NiAs-type VP in P63/mmc was studied in PBEsol, where its volume equals 12.9 Å³ per atom. As measured, it has a volume of 13.62 Å³/atom (diffraction).
A neutral Te vacancy in MgTe in F-43m (32-atom cell) was studied in PBE, where its mean outward displacement of first-shell atoms from the defect site equals -0.368 Å and its greatest distance moved by any host atom equals 0.368 Å.
A neutral vacant aluminum site (VAl) (site 2 of 4) in Al₆Pt₆W in Cm (periodic cell with 26 atoms) was studied in PBEsol, where its DOS within ~0.4 eV of E_F equals 0.432 states/eV per atom.
Within PBEsol, a neutral Zr vacancy (6-fold site) in Zr3Ge3N8 in R-3m (28-atom cell, from the pure elements) is found to have an E_form of 10.95 eV.
The (001) surface of Ru2Al3 in I4/mmm (14.4 Å film) was studied in PBE, where its γ_surf equals 1.29 J/m².
TiHfC in R3m was studied in SevenNet-0 (machine-learned potential), where its G_VRH equals 43.37 GPa, its VRH Young's modulus equals 116.8 GPa, its single-crystal elastic constant C11 equals 251.4 GPa, its single-crystal elastic constant C12 equals 91.43 GPa, its single-crystal elastic constant C13 equals 78.77 GPa and its single-crystal elastic constant C33 equals 163.8 GPa.
Within r2SCAN, a neutral bismuth-on-titanium antisite defect (BiTi) (6-fold site) in Ti₂BiNaO₆ in R3 (periodic cell with 40 atoms) is found to have a total magnetization of the cell of 1 μB and a highest spin magnetic moment among all atomic sites of 0.146 μB.
FeTeO₄F in C2/c was studied in SevenNet-0 (machine-learned potential) (remark: not the ground state), where its volume equals 14.9 Å³ per atom.
Within PBE+D3(BJ), a sheet of BiSbSTe2 in R3m (3 layers) is found to have a cleavage energy E_cl of 0.57 J/m².
Within PBEsol, the (110) face of rock-salt LaSb in Fm3̄m (film 9.1 angstroms in thickness) (remark: doubtful) is found to have a DOS within ~0.2 eV of E_F of 0.216 states/eV per atom.
Within rVV10, ZrHfBr₃Cl₅ in P1 (remark: doubtful: it includes the strain energy of another functional's geometry) is found to have an energy relative to the composition-weighted average of HfZrCl₈ and HfZrBr₈ in their P2 forms of 2.306 meV atom⁻¹.
Within PBEsol, γ-In₂Se₃ in P6₁ is found to have a lattice parameter along the a axis of 7.152 Å and a c-axis lattice parameter of 19.44 Å. Experimentally, In2Se3 (P61) has a = 7.129, c = 19.381 Å.
Within PET-OMAD-S+D3(BJ) (machine-learned potential), Mg₃I₅Cl in P31m is found to have a K_0 of 21 GPa.
The (112̄0) face of rhombohedral Al₄C₃ in R3̄m (film 6.7 angstroms in thickness) was studied in LDA, where its calculated energy band gap equals 1.41 eV. Measurements on bulk Al4C3 (R-3m) find a band gap of 3.0 eV (approximate value).
beta-Y₂Si₂O₇ was studied in PBE, where its volume equals 13.3 Å³ per atom. In the lab, it shows a volume of 12.92 Å³/atom (280 K, diffraction).
Within PBE, the (001) face of MoP₄ in C2/c (film 5.5 angstroms in thickness) is found to have a DOS within ~0.2 eV of E_F of 0.389 states/eV per atom.
A neutral O vacancy (next to 3 Al and 1 Mg) in Mg2GaAl3O8 in R-3m (28-atom cell) was studied in HSE06@PBE, where its calculated maximum bandgap in the neighbourhood of the Fermi energy equals 3.111 eV and its calculated ε(lowest unoccupied) − ε(highest occupied) equals 3.111 eV.
Within SCAN, the (110) surface of rock-salt TaC in Fm-3m (14.3 Å film) (remark: doubtful: it includes the strain energy of another functional's geometry) is found to have a γ_surf of 3.40 J/m². Experiment gives TaC (phase not stated) a mean surface energy of 1.29 J/m² (1373 K).
Within PBE+D3, a neutral vacant selenium site (VSe) (next to 3 Cd and 1 Zn) in Zn₃CdS₂Se₂ in P3m1 (relative to the pure elements, supercell of 32 atoms) is found to have an E_form of 1.68 eV.
Within PBEsol, the (0001) face of hexagonal close-packed Mn (film 16.1 angstroms in thickness) (remark: doubtful) is found to have a γ_surf of 2.97 J/m².
Cd₅SSe₂Te₂ in R3m was studied in PBE, where its lattice parameter along the a axis equals 4.469 Å, its c-axis lattice parameter equals 54.79 Å, its crystal density equals 5.295 g cm⁻³, its average distance from each atom to its closest neighbor equals 2.702 Å and its smallest interatomic separation equals 2.563 Å.
Within PBEsol, GaCuSSe in P3m1 is found to have a calculated energy band gap of 0.00 eV. When GaCuSSe (I-42d) is measured, the optical gap is 1.92 eV (absorption).
Within r2SCAN, ordered GeTe₀.₂₅Se₀.₇₅ in R3m is found to have a volume of 25.1 Å³ per atom.
Within PBEsol, NaK₃TeSeO₆ in P3 is found to have a static ε_r of 9.4.
Within PBEsol, a neutral Fe vacancy in FePdSi4 in R-3m (24-atom cell) is found to have a DOS within ~0.4 eV of E_F of 0.417 states/eV per atom.
Within PBE, the (001) face of PtFeSi₂ in P2₁ (film 14.0 angstroms in thickness) (remark: doubtful) is found to have a calculated energy band gap of 0.00 eV.
The (100) face of TiSiO₄ in Cmmm (film 9.4 angstroms in thickness) was studied in PBEsol (remark: doubtful: it includes the strain energy of another functional's geometry), where its γ_surf equals 0.92 J/m².
Within PBEsol, In3GaSb4 in P-43m is found to have an E_f of -0.08 eV/atom.
The (110) face of bcc Ta (film 11.7 angstroms in thickness) was studied in PBEsol (remark: doubtful: it includes the strain energy of another functional's geometry), where its γ_surf equals 2.57 J/m². In experiments on Ta (Im-3m), the mean surface energy is 2.5 J/m² (solid at melting point).
IrPt₃Si₄ in Cm was studied in LDA, where its DOS within ~0.4 eV of E_F equals 0.232 states/eV per atom.
Within LDA, Zn₃CdMg₂O₆ in R3 (remark: doubtful) is found to have a directionally averaged hole effective mass (harmonic mean) of 0.632 m_0.
A nitrogen atom occupying an oxygen lattice site (NO) in RuCePO in P4/nmm (N doping level: 12.5%) was studied in PBEsol (remark: doubtful), where its total magnetization of the cell equals 3.32 μB.